DFT results

1. O<sub>6</sub>Pb<sub>2</sub>TiZr (I4mm, No. 107), uniaxial strain ∥ [001]: +0.5%: GGA-PBE volume 14.1 Å³/atom
2. AlAs<sub>4</sub>Ga<sub>2</sub>In (P-4m2, No. 115), uniaxial strain ∥ [100]: -3.6%: HSE06@PBE calculated smallest direct gap 1.024 eV
3. ZrTiN2 (P4/mmm): DFT-LDA density of states at the Fermi level 0.402 states/eV per atom, mean Fermi velocity 7.594 10⁵ m/s, shear modulus (Hill average) 178.3 GPa, Young's modulus (Hill average) 444.3 GPa, elastic constant C11 520.3 GPa, elastic constant C12 222.1 GPa
4. Sc4AlN5 (R-3m), +3% biaxial strain in the (0001) plane: DFT-LDA energy relative to the unstrained cell 29.16 meV/atom, mean in-plane stress, positive in tension 14.61 GPa
5. ordered Mg<sub>0.25</sub>Hg<sub>0.75</sub>S (Pm, No. 6): PET-OMat-S (machine-learned potential) formation energy -0.44 eV/atom
6. CIn<sub>2</sub>NZr<sub>4</sub> (P-3m1, No. 164): PET-OMat-S (machine-learned potential) (remark: without LO-TO splitting) highest zone-center phonon 571 cm-1
7. AlN (P-6m2, No. 187): DFT-LDA (remark: doubtful: it relaxed to a cell whose proportions differ from the given one's by over 8%) lowest optical phonon at the zone centre (negative if imaginary) -293.5 cm⁻¹
8. CoF<sub>6</sub>La (P4<sub>2</sub>/mcm, No. 132): PBE+U lattice constant a 5.013 Å, lattice constant c 8.695 Å
9. rh-In<sub>2</sub>O<sub>3</sub>: DFT-LDA lowest optical phonon at the zone centre (negative if imaginary) 127.1 cm⁻¹
10. Y4Se3 (R-3m): r²SCAN elastic constant C33 112.2 GPa, elastic constant C44 47.31 GPa, Poisson's ratio (Hill average) 0.272, longitudinal speed of sound in a polycrystal 4.740 km/s, transverse speed of sound in a polycrystal 2.655 km/s, elastic Debye temperature 297.3 K
11. Ca2TiSiO6 (P4/mmm), -0.75% uniaxial strain along [001]: rigid-ion Morse (force field) energy relative to the unstrained cell 0.354 meV/atom, uniaxial stress, positive in tension -1.452 GPa
12. CdMgS<sub>3</sub>Zn (P3m1, No. 156): HSE06@PBE calculated smallest direct gap 2.563 eV
13. CeO<sub>4</sub>Sn (C2/c, No. 15): rSCAN (remark: doubtful: it includes the strain energy of another functional's geometry) formation energy -2.78 eV/atom
14. MgO<sub>3</sub>Ti (P4mm, No. 99): SevenNet-l3i5 (machine-learned potential) (remark: without LO-TO splitting) highest zone-center phonon 822 cm-1 [experimental value: MgO3Ti (R-3): highest zone-centre phonon = 714 cm⁻¹ (powder, 293 K, Raman spectroscopy)]
15. Cu<sub>7</sub>In<sub>4</sub>Ni (P-3m1, No. 164), at 4 GPa: GGA-PBEsol density of states within about 0.4 eV of the Fermi level 0.257 states/eV per atom
16. SnSiGe2 (P3m1), +3% biaxial strain in the (0001) plane, other dimensions held: PET-OMAD-S (machine-learned potential) (remark: without LO-TO splitting) highest zone-center phonon 321 cm-1
17. ordered Ga<sub>0.25</sub>Al<sub>0.75</sub>N (Pm, No. 6), Pm-ordered, unlike-pair fraction 42%: MACE-MPA-0 (machine-learned potential) energy relative to the Pmc21 order with 42% unlike pairs 0.703 meV/atom
18. Ru<sub>2</sub>TaTi (Fm-3m, No. 225): GGA-PBE Poisson's ratio (Hill average) 0.357, longitudinal speed of sound in a polycrystal 5.340 km/s, transverse speed of sound in a polycrystal 2.515 km/s, elastic Debye temperature 339.3 K
19. CdS<sub>2</sub>Se<sub>2</sub>Sn<sub>3</sub> (R-3m, No. 166), (0001)-plane biaxial strain: +0.5%: PET-OMAD-S (machine-learned potential) volume 24.0 Å³/atom
20. CaP<sub>2</sub>Zn<sub>2</sub> (P-3m1, No. 164), (10-10)-plane biaxial strain: +3%: MACE-MPA-0+D3(BJ) (machine-learned potential) volume 19.3 Å³/atom [experimental value: unstrained CaP2Zn2 (P-3m1): volume = 19.31 Å³/atom (diffraction)]
21. wurtzite AlP, uniaxial strain ∥ [1-100]: +1%: PBE+D4 mean electronic relative permittivity 8.210 [experimental value: unstrained AlP (zinc-blende, F-43m): electronic permittivity = 7.5]
22. cubic BaO<sub>3</sub>Zr (Pm-3m, No. 221), initial structure: R3m: DFT-LDA formation energy -3.68 eV/atom [experimental value: formation enthalpy = -1779.5 kJ/mol, or -3.6886 eV/atom (298 K)]
23. Cl<sub>6</sub>CsLiPb<sub>2</sub> (P4/mmm, No. 123), at 3 GPa: HSE06@PBE calculated smallest direct gap 2.793 eV
24. corundum-type In<sub>2</sub>S<sub>3</sub>, (11-20)-plane biaxial strain: -1.5%: GGA-PBEsol lattice constant a 6.517 Å, lattice constant c 17.32 Å, density 5.022 g/cm³, mean distance to the nearest neighbour 2.534 Å, shortest distance from S to its first shell of neighbours 2.530 Å, longest distance from S to its first shell of neighbours 2.705 Å [experimental value: unstrained In2S3 (R-3c): a = 6.561, c = 17.57 Å (diffraction); unstrained In2S3 (β, I41/amd): density = 4.613 g/cm³ (single crystal)]
25. TiMoN (I41md), +1.2% uniaxial strain along [100]: GGA-PBEsol density of states within about 0.2 eV of the Fermi level 0.797 states/eV per atom, energy relative to the unstrained cell 1.809 meV/atom, uniaxial stress, positive in tension 4.272 GPa
26. KLaO<sub>6</sub>Zr<sub>2</sub> (I-42m, No. 121), at 4.5 GPa: DFT-LDA volume 13.0 Å³/atom
27. ordered MoSe<sub>1.75</sub>Te<sub>0.25</sub> (Cm, No. 8), uniaxial strain ∥ [001]: -1%: PET-OMat-S+D3(BJ) (machine-learned potential) energy relative to the unstrained cell 0.897 meV/atom, uniaxial stress, positive in tension -1.475 GPa
28. Mo<sub>2</sub>S<sub>6</sub>W, atomically thin sheet, ε<sub>biax</sub> = +1.6% in plane: HSE06@PBE ionization potential 6.02 eV
29. InLi<sub>3</sub>N<sub>2</sub> (I4<sub>1</sub>/amd, No. 141): PET-OMat-S+D3(BJ) (machine-learned potential) formation energy -0.27 eV/atom
30. CdO<sub>6</sub>SnZn<sub>4</sub> (R3, No. 146): DFT-LDA volume 12.7 Å³/atom
31. HfS<sub>4</sub>Sn (Cmmm, No. 65), +1.5% biaxial strain in (001), no Poisson relaxation: MACE-MPA-0 (machine-learned potential) energy relative to the unstrained cell 4.347 meV/atom, mean in-plane stress, positive in tension 1.919 GPa
32. Sn3BiSb5Te12, sheet: GGA-PBEsol ionization potential 4.89 eV